Simulation summary

W10Mo5Tc3PbSb (space group Amm2, orthorhombic) was studied in r2SCAN+rVV10, where its V/N equals 17 Å³ per atom.
AgZn2BSe4 (space group I-42m, tetragonal) was studied in r2SCAN, where its V/N equals 21 Å³ per atom.
Hf6NiPd (space group Pm-3) was studied in r2SCAN, where its V/N equals 19 Å³ per atom.
CsLi2Bi (space group Pmmn) was studied in r2SCAN+rVV10, where its V/N equals 33 Å³ per atom.
PtZn (space group F-43m, cubic) was studied in r2SCAN+rVV10, where its V/N equals 21 Å³ per atom. As measured, PtZn (P4/mmm) has a volume of 14.40 Å³/atom (diffraction).
Within r2SCAN+rVV10, AlGe2Se (space group P63/mmc, hexagonal) is found to have a V/N of 24 Å³ per atom.
Rb2In4Se7 (space group P31c, trigonal) was studied in r2SCAN+rVV10, where its V/N equals 34 Å³ per atom.
InI (indium(I) iodide) (space group Cmcm, orthorhombic) was studied in optB86b-vdW, where its V/N equals 36 Å³ per atom. In experiments on InI (Cmcm), the volume is 37.20 Å³/atom (diffraction).
NdAlB4 (space group Cmmm) was studied in r2SCAN, where its V/N equals 11 Å³ per atom.
Within r2SCAN, La4CuGaAs2F2 (space group P63/mmc, hexagonal) is found to have a V/N of 24 Å³ per atom.
Li2Ba2CdTe2SeF2 (space group Imm2, orthorhombic) was studied in r2SCAN, where its V/N equals 26 Å³ per atom.
Within r2SCAN+U, MgMnMo2O8 (space group C2/m, monoclinic) is found to have a V/N of 14 Å³ per atom.
Within r2SCAN, Cs2P2S6 (space group Immm) is found to have a V/N of 32 Å³ per atom.
Within r2SCAN, Zr2TiC3 (space group P-3m1, trigonal) is found to have a V/N of 12 Å³ per atom.
Within r2SCAN, ZnF2 (zinc fluoride) (space group Pnma, orthorhombic) is found to have a V/N of 12 Å³ per atom. Experimentally, ZnF2 (P42/mnm) has a volume of 11.56 Å³/atom (293 K, diffraction).
NaY3SiS7 (space group P63, hexagonal) was studied in r2SCAN, where its V/N equals 20 Å³ per atom. When it is measured, the volume is 19.64 Å³/atom (diffraction).
KTe4 (space group P21/c, monoclinic) was studied in r2SCAN, where its V/N equals 39 Å³ per atom.
Within r2SCAN, SiBCP (space group P3m1, trigonal) is found to have a V/N of 11 Å³ per atom.
Within r2SCAN, orthorhombic zinc germanium nitride (space group Pna21, orthorhombic) is found to have a V/N of 11 Å³ per atom. In experiments on ZnGeN2 (Pna21), the volume is 11.40 Å³/atom (diffraction).
Within r2SCAN+rVV10, CdS (space group C2/m) is found to have a V/N of 28 Å³ per atom. When CdS (F-43m) is measured, the volume is 24.81 Å³/atom (diffraction).
Cu16O7N (space group I-43m) was studied in r2SCAN, where its V/N equals 13 Å³ per atom.
Cr4Co2IrPt (space group Pmmn) was studied in LDA, where its V/N equals 11 Å³ per atom.
Au3InO6 (space group C2/m, monoclinic) was studied in r2SCAN, where its V/N equals 14 Å³ per atom.
Within r2SCAN, Cu6TaO8 (space group I422, tetragonal) is found to have a V/N of 13 Å³ per atom.